Calculated properties

According to r2SCAN+rVV10, BiIrCo₂ [No. 11] (no spin) has a density of 13.69 g cm⁻³, an atomisation energy per atom of 4.55 eV per atom and a density of states at the Fermi level of 1.115 per eV per atom.

According to r2SCAN+rVV10, stannous fluoride (SnF₂) [No. 15] (no spin) has a V/N of 16.7 Å³ per atom. In the lab, SnF2 (P212121) shows a volume of 18.11 Å³/atom (diffraction).